LDA run on SnTiO4 (Cc) finished: volume = 23.6 Å³/atom
r2SCAN+D3(BJ) run on C16H2Br2F10N4 (P-1), 2 GPa finished: volume = 11.0 Å³/atom; vs lab value: C16H2Br2F10N4 (P-1) at ambient pressure: volume 12.45 Å³/atom (100 K, diffraction)